Simulation summary

PBEsol predicts that PbSiCSn in P3m1, no. 156 (constrained to the GeSiCSn lattice) (remark: doubtful: the average over energy may be far from the value at the Fermi level itself, and can even change the other way) has a density of states N(E) averaged over approximately E$_{F}$ ± 0.2 eV of 0.264 states/eV per atom.
PBE+U gives barium ruthenium iron oxide (Ba$_{2}$RuFeO$_{6}$) in P-3m1, no. 164 a lattice parameter a of 5.776 Å and a cell parameter along the c axis of 14.17 Å.
PBEsol predicts that wurtzite aluminium antimonide (+1% (11-20) biaxial strain, out-of-plane dimension fixed) has a mean NN distance of 2.682 Å, a shortest Sb–neighbor distance in the first coordination shell of 2.682 Å and a largest Sb–ligand distance in the first coordination shell of 2.701 Å.
Stillinger-Weber (force field) gives CdHgSeTe in R3m (at 2 GPa) (remark: without LO-TO splitting) a highest-frequency Γ mode without LO–TO splitting of 249 cm^-1.
HSE06@PBE predicts that MgAl2S4 in Pnma (+0.75% biaxial strain in the (010) plane) has a calculated direct band gap of 4.032 eV. As measured, unstrained MgAl2S4 (Pnma) has a band gap of 4.14 eV (single crystal, 300 K, optical energy gap).
PBEsol gives Tl2DyCuCl6 in Fm-3m a volume per atom of 25.6 Å³ per atom.
r²SCAN gives zirconium titanium molybdenum silicide (ZrTi$_{2}$MoSi$_{8}$) in C222, no. 21 (remark: doubtful: it includes the strain energy of another functional's geometry) an E$_{form}$ of -0.47 eV per atom.
GFN1-xTB (tight binding) predicts that ordered W$_{0.25}$Mo$_{0.75}$S$_{2}$ in Pmm2, no. 25 (+0.75% equibiaxial strain in (010)) (remark: doubtful: it relaxed to a cell whose proportions differ from the given one's by over 8%) has a direction-averaged hole mass m$_{h}$ (harmonic mean) of 0.909 mₑ, a strain energy of 1.206 meV per atom and a mean biaxial stress (tension positive) of 1.454 GPa.
CHGNet 0.3.0 (machine-learned potential) predicts that tantalum titanium nitride (TaTiN$_{2}$) in P4/mmm, no. 123 (+1.6% equibiaxial strain in (001)) has a strain energy of 3.952 meV per atom and a mean biaxial stress (tension positive) of 3.996 GPa.
PBEsol predicts that a sheet of H2MnO2 has a lattice parameter a of 3.286 Å, a height difference Δz between the highest and lowest atoms of 4.060 Å, a shortest Mn–neighbor distance in the first coordination shell of 2.172 Å and a largest Mn–ligand distance in the first coordination shell of 2.172 Å.
PBEsol predicts that MoW2N3 in P-62c (+1% biaxial strain in the (11-20) plane) has a calculated energy gap of 0.00 eV.
LDA predicts that a 2D sheet of bismuth scandium sulfide (BiScS$_{3}$) has a calculated energy gap of 2.03 eV.
PBEsol gives MgCdZn2O4 in P3m1 (+1% biaxial strain in the (11-20) plane) a direction-averaged hole mass m$_{h}$ (harmonic mean) of 0.581 mₑ, a strain energy of 1.363 meV per atom and a mean biaxial stress (tension positive) of 1.701 GPa.
PBEsol gives MoP in P-6m2 (+2.4% biaxial strain in the (0001) plane) a frequency of the lowest Γ-point optical mode (negative values denote imaginary frequencies) of 384.8 cm^-1.
SevenNet-0 (machine-learned potential) gives CuGaO$_{2}$ (copper(I) gallium oxide) in P3m1, no. 156 (remark: without LO-TO splitting) a highest-frequency Γ mode without LO–TO splitting of 563 cm^-1. In the lab, CuGaO2 (rhombohedral delafossite, R-3m) shows a highest zone-centre phonon of 729 cm⁻¹ (Raman spectroscopy).
PET-OMAD-S (machine-learned potential) predicts that CuPt-ordered In2PAs in R3m (-1% uniaxial strain along [0001]) (remark: without LO-TO splitting) has a highest-frequency Γ mode without LO–TO splitting of 309 cm^-1.
PBEsol predicts that TiVO4 in Cmmm has a density of states N(E) averaged over approximately E$_{F}$ ± 0.2 eV of 0.475 states/eV per atom, a spin polarization near the Fermi level of 99.63 % and a max. atomic spin moment m$_{s}$ of 1.067 Bohr magnetons.
MACE-MPA-0 (machine-learned potential) predicts that scandium yttrium aluminum oxide (ScYAl$_{2}$O$_{6}$) in P4/mmm, no. 123 has a frequency of the lowest Γ-point optical mode (negative values denote imaginary frequencies) of -252.1 cm^-1.
PBE gives copper bismuth telluride (CuBiTe$_{2}$) in R3m, no. 160 an E$_{form}$ of 0.00 eV per atom. Experimentally, CuBiTe2 (phase not stated) has a formation enthalpy of -61.3 kJ/mol, or -0.159 eV/atom (298 K, EMF).
PBE+D3(BJ) gives MoAsI in Pnma a density of states N(E) averaged over approximately E$_{F}$ ± 0.4 eV of 0.607 states/eV per atom.
vdW-DF-cx gives cobalt zinc oxide (CoZnO$_{2}$) in P-6m2, no. 187 a net spin moment of 0.75 μB per atom.
GFN1-xTB (tight binding) gives BN in Fmm2 (+1.5% biaxial strain in the (010) plane) a volume per atom of 9.5 Å³ per atom. As measured, unstrained BN (F-43m) has a volume of 5.91 Å³/atom (diffraction).
SevenNet-0+D3(BJ) (machine-learned potential) gives LiInO2 in P41212 an elastic stiffness constant C$_{44}$ of 24.24 GPa, a Poisson's ratio ν$_{H}$ in the Hill approximation of 0.354, a v$_{L}$ (polycrystal) of 4.518 km s⁻¹, an isotropic aggregate V$_{S}$ of 2.147 km s⁻¹ and a Debye characteristic temperature from elastic data of 301.6 K.
MEAM (force field) predicts that α-elemental iron (under uniaxial strain of +2.25% in the [110] direction, other dimensions fixed) has a strain energy of 5.496 meV per atom and a uniaxial normal stress (compression negative) of 6.487 GPa.
PET-OMat-S (machine-learned potential) predicts that yttrium scandium indium nitride (YScInN$_{3}$) in P3m1, no. 156 has an E$_{form}$ of -1.13 eV per atom.
LDA predicts that BaCdSbF in P4/nmm, no. 129 (constrained to the BaCdAsF lattice) has a mean NN distance of 2.690 Å and an average distance from the Sb site to its 4 nearest neighbors of 2.826 Å.
PBEsol predicts that ilmenite-type MnGeO3 in R-3 (+1% uniaxial strain along [0001]) (remark: doubtful) has a direction-averaged hole mass m$_{h}$ (harmonic mean) of 2.402 mₑ.
r²SCAN gives antiperovskite Sc$_{3}$SnC a density of states N(E) averaged over approximately E$_{F}$ ± 0.2 eV of 0.479 states/eV per atom, a shear modulus (VRH average) of 87.26 GPa, a modulus of elasticity (Hill average) of 206.7 GPa, an elastic stiffness constant C$_{11}$ of 235.7 GPa, an elastic stiffness constant C$_{12}$ of 45.87 GPa and an elastic stiffness constant C$_{44}$ of 82.49 GPa.
r²SCAN gives ordered Hf$_{0.25}$Zr$_{0.75}$O$_{2}$ in C222, no. 21 a mass density of 5.625 g/cm^3, a mean NN distance of 2.067 Å, a lattice parameter a of 5.669 Å, a unit cell dimension b of 10.66 Å, a cell parameter along the c axis of 5.669 Å and an average distance from the Zr site to its 6 nearest neighbors of 2.099 Å.
B3PW91 predicts that titanium tin oxide (TiSnO$_{4}$) in Cmmm, no. 65 has a calculated direct band gap of 3.502 eV.
PBE0@PBE predicts that WMoO6 in P4cc (-1.5% biaxial strain in the (001) plane) has a calculated energy gap of 3.22 eV.
PBE+U gives cadmium vanadium iron oxide (CdVFeO$_{4}$) in Pnma, no. 62 a max. atomic spin moment m$_{s}$ of 4.280 Bohr magnetons.